YFe3 [#166] by rev-vdW-DF2 => spin moment of Y 0.25 μB, spin moment of Fe 2.10 μB; vs measured: ordered moment = 1.77 μB (polycrystal, for Fe, 2 K, mean over Fe sites)
C15 YFe2 by RPBE => spin moment of Y 0.40 μB, spin moment of Fe 2.22 μB; vs measured: ordered moment = 1.77 μB (cubic, for Fe, from net magnetization and neutron Y moment)
α-yttrium by DFT-HSE06 => spin moment of Y 0.41 μB